InBNSb in Cm / r2SCAN+rVV10 / mean density of states in a window of roughly ±0.2 eV centred on E$_{F}$: 0.320 states/eV per atom / avg. Fermi velocity v$_{F}$: 7.052 10⁵ m/s
trigonal ordered Ga$_{0.5}$Al$_{0.5}$P$_{0.5}$Sb$_{0.5}$ in P3m1 / LDA / mean atomic volume: 23.8 A^3/atom
rhombohedral Cd$_{4}$Mg$_{3}$SeTe$_{6}$ in R3m / PET-MAD-S 1.6 (machine-learned potential) / G$_{VRH}$: 12.32 GPa / VRH Young's modulus: 33.34 GPa / elastic stiffness coefficient c$_{11}$: 58.24 GPa / elastic stiffness coefficient c$_{12}$: 29.14 GPa / elastic stiffness coefficient c$_{13}$: 25.69 GPa / elastic stiffness coefficient c$_{33}$: 62.22 GPa
orthorhombic ordered In$_{0.5}$Al$_{0.5}$P$_{0.5}$As$_{0.5}$ in Pmm2, ε = +1% along [001], all other strain components zero / PBEsol / softest optical mode frequency at q = 0 (negative if unstable): 77.48 cm-1
tetragonal MgAlCH in P4/mmm, -0.75% [110] uniaxial strain / PBE / mean density of states in a window of roughly ±0.2 eV centred on E$_{F}$: 0.104 states/eV per atom
beta-germanium nitride, +1.5% [1$\bar{1}$00] uniaxial strain / PBEsol / effective mass of electrons: 0.25 m0
CrVS4 in P-6m2, +6.75% shear strain between [11-20] and [0001] / LDA / total magnetic moment per atom: 0.00 Bohr magnetons per atom
tetragonal lithium cobalt phosphate in I$\bar{4}$ / PBEsol / enthalpy of formation: -1.92 eV/atom
tetragonal hafnium oxide, [100]–[001] shear strain: +4.5% / GW (G0W0 from PBE) / calculated E$_{g}$ (direct): 6.498 eV [experiment: unstrained HfO2 (phase not stated): smallest direct gap 5.9 eV]
Ti3Ru2Al3 in Pmm2 / PBE / mean atomic volume: 15.1 A^3/atom
tetragonal ZrCr$_{2}$N$_{3}$ in I4/mmm / PBE (remark: not the ground state) / mean density of states in a window of roughly ±0.2 eV centred on E$_{F}$: 0.262 states/eV per atom / spin polarization near the Fermi level: 9.74 % / highest spin moment of any atom: 2.910 Bohr magnetons
Nb3Al5 in Pmmm / PET-OMAD-S (machine-learned potential) / softest optical mode frequency at q = 0 (negative if unstable): 141.2 cm-1
rhombohedral GaAl$_{2}$B$_{2}$N$_{5}$ in R3m / PBE / calculated E$_{g}$ (direct): 3.405 eV
monoclinic Pt$_{2}$RuNiSi$_{4}$ in Pm, pressure: 12 GPa / PBE / mean density of states in a window of roughly ±0.2 eV centred on E$_{F}$: 0.326 states/eV per atom
tetragonal Mg$_{6}$Zn$_{2}$BN in P4/mmm / MACE-MPA-0 (machine-learned potential) / B$_{0}$: 55 GPa
hexagonal zirconium nitride in P6$_{3}$/mmc / WC / mean atomic volume: 11.8 A^3/atom [experiment: ZrN (Fm-3m): volume 11.99 Å³/atom (diffraction)]
HfTiO4 in P21, +3% uniaxial strain along [001], other dimensions held / r²SCAN / average nearest-neighbor distance ⟨d$_{NN}$⟩: 1.986 Å / min. O–1NN distance: 1.871 Å / longest center-to-vertex distance in the O coordination polyhedron: 2.276 Å
hexagonal ordered Ta$_{0.5}$Nb$_{0.5}$N in P$\bar{6}$ / PBEsol / mean atomic volume: 11.2 A^3/atom
orthorhombic Co$_{3}$Ni$_{2}$Si$_{10}$ in Immm, biaxial ε$_{∥}$ = -1%, (001) plane / r²SCAN / a: 3.726 Å / cell parameter along the b axis: 5.275 Å / length of lattice vector c: 19.00 Å / crystallographic density D$_{x}$: 5.113 g/cm³ / average nearest-neighbor distance ⟨d$_{NN}$⟩: 2.275 Å / min. Ni–1NN distance: 2.291 Å
6H-silicon carbide in P6$_{3}$mc, input structure: variant 2 in space group P63mc / revTPSS / energy difference ΔE with respect to the zincblende phase: -0.92 meV per atom
cubic KIrIn in F$\bar{4}$3m / SevenNet-0 (machine-learned potential) / mean atomic volume: 26.5 A^3/atom
antiperovskite Sc$_{3}$InN, biaxial ε$_{∥}$ = -4.5%, (001) plane / PBE / mean density of states in a window of roughly ±0.2 eV centred on E$_{F}$: 0.440 states/eV per atom / strain energy per atom: 62.13 meV per atom / average of the two in-plane principal stresses (tension taken as positive): -13.66 GPa
tetragonal Co$_{7}$PtPd$_{6}$ in P4/mmm, pressure: 16 GPa / PBEsol / mean atomic volume: 11.9 A^3/atom
B2 W$_{0.5}$Mo$_{0.5}$ / LDA / mean density of states in a window of roughly ±0.2 eV centred on E$_{F}$: 0.533 states/eV per atom
GeSn3O8 in C2/m / PBE / mean atomic volume: 11.9 A^3/atom
BaTiO3 in Amm2, -2.4% uniaxial strain along [100] / PBE / strain energy per atom: 3.938 meV per atom / applied uniaxial stress (σ > 0 for tension): -3.824 GPa
rhombohedral ordered HgS$_{0.6}$Te$_{0.4}$ in R3m / HSE06 / calculated bandgap energy: 0.00 eV
orthorhombic Ta$_{3}$WSe$_{8}$ in Cmmm / PBEsol / enthalpy of formation: -0.48 eV/atom
orthorhombic CoZrN$_{2}$Cl in F222, biaxial ε$_{∥}$ = +1.2%, (001) plane / PBEsol (remark: doubtful) / strain energy per atom: 1.419 meV per atom
delafossite CuInO2 in R-3m / SCAN / effective mass of electrons: 0.50 m0
monoclinic In$_{3}$P$_{2}$As in Cm / GFN1-xTB (tight binding) / softest optical mode frequency at q = 0 (negative if unstable): 31.29 cm-1
hexagonal close-packed zinc, ε = +2% along [0001], all other strain components zero / PBE (remark: doubtful) / avg. Fermi velocity v$_{F}$: 14.57 10⁵ m/s / strain energy per atom: 1.935 meV per atom